orthorhombic ordered Na₁.₅Li₁.₅As in Cmce
functional: r2SCAN
theoretical direct band gap: 1.25 eV

orthorhombic BiCs₃Te₃ in Cmce, no spin
functional: r²SCAN+rVV10
theoretical direct band gap: 1.37 eV

Sc2B4O9 in C2
functional: HSE06
theoretical direct band gap: 6.18 eV

CsBaP in P4/nmm
functional: r²SCAN+rVV10
theoretical direct band gap: 1.46 eV

hexagonal KBC₅ in P6̄m2
functional: HSE06
theoretical direct band gap: 0.91 eV
density ρ: 2.05 g/cm³
decomposition energy ΔE_d (compound minus competing phases): 11 meV/atom

orthorhombic TaOBr₂ in Pmmn
functional: HSE06
theoretical direct band gap: 1.94 eV

monoclinic Nb₃Ti₆AgO₂₀ in C2
functional: HSE06
theoretical direct band gap: 2.53 eV
theoretical E_g (with SOC): 2.48 eV
density ρ: 4.53 g/cm³
decomposition energy ΔE_d (compound minus competing phases): 50 meV/atom

monoclinic SnHgAg₂Se₂S₂ in C2
functional: HSE06
theoretical direct band gap: 0.75 eV

orthorhombic Zn₂MgAs₂ in Ibca
functional: HSE06
theoretical direct band gap: 1.26 eV

BeHfSe2 in P63mc
functional: HSE06
theoretical direct band gap: 1.40 eV

cubic Sn₁₈Zn₄Ba₄Ge in I4̄3m
functional: HSE06
theoretical direct band gap: 0.52 eV

NaNbO2 in P63/mmc
functional: HSE06
theoretical direct band gap: 2.45 eV
theoretical E_g (with SOC): 2.26 eV
density ρ: 5.68 g/cm³
decomposition energy ΔE_d (compound minus competing phases): -83 meV/atom

LiIn3AlGeSb3 in Cm
functional: r2SCAN
theoretical direct band gap: 0.40 eV

Sr7CaIr2O12 in R32
functional: HSE06
theoretical direct band gap: 1.43 eV

monoclinic Hf₄Cr₃K₂Si₃O₂₄ in C2
functional: HSE06
theoretical direct band gap: 2.89 eV

rhombohedral CdSb₂Br₂ in R3̄m
functional: HSE06
theoretical direct band gap: 1.31 eV

tetragonal Ge₄SiO₄Te₂S₄ in I4̄
functional: r²SCANh
theoretical direct band gap: 3.19 eV
density ρ: 2.99 g/cm³
decomposition energy ΔE_d (compound minus competing phases): 57 meV/atom

SnS in P213
functional: HSE06
theoretical direct band gap: 2.16 eV
lab value: SnS (alpha-SnS, orthorhombic Pnma): smallest direct gap 1.3 eV (single crystal, 300 K, spectroscopic ellipsometry)

ZrSnO4 in Pmn21
functional: HSE06
theoretical direct band gap: 3.81 eV
theoretical E_g (with SOC): 3.82 eV

triclinic ordered HgAs₀.₇₅P₁.₂₅ in P1
functional: HSE06
theoretical direct band gap: 0.94 eV

monoclinic InAuZn₂Te₄ in Pc
functional: HSE06
theoretical direct band gap: 1.09 eV

double perovskite BiKCs₂F₆
functional: HSE06
theoretical direct band gap: 6.51 eV

tetragonal zinc(II) sulfide in P4₂/mnm
functional: HSE06
theoretical direct band gap: 3.52 eV
lab value: ZnS (zincblende, F-43m): band gap 3.66 eV (300 K, direct)

orthorhombic VTlTeO₆ in Ima2
functional: r²SCAN+U
theoretical direct band gap: 2.46 eV

tetragonal GaTlRb₂Te₄ in I4̄2m
functional: HSE06
theoretical direct band gap: 1.50 eV
theoretical E_g (with SOC): 0.93 eV

orthorhombic GeS in Pnma
functional: HSE06
theoretical direct band gap: 1.71 eV
theoretical E_g (with SOC): 1.71 eV
lab value: smallest direct gap 1.6 eV (single crystal, room-temperature absorption), band gap 1.65 eV

cubic Ag₃Ge₂Si₃P₆ in I4̄3m
functional: HSE06
theoretical direct band gap: 0.94 eV

orthorhombic Al₄As₂S₃ in Imm2
functional: HSE06
theoretical direct band gap: 2.47 eV

monoclinic HgCaO₂ in C2/m
functional: HSE06
theoretical direct band gap: 4.72 eV

MgAs2Te2Se2 in R-3m
functional: HSE06
theoretical direct band gap: 1.07 eV

tetragonal SnScSbO₆ in P4₂nm
functional: HSE06
theoretical direct band gap: 3.82 eV

orthorhombic AlFeF₅ in Cmcm
functional: r²SCAN+U
theoretical direct band gap: 3.80 eV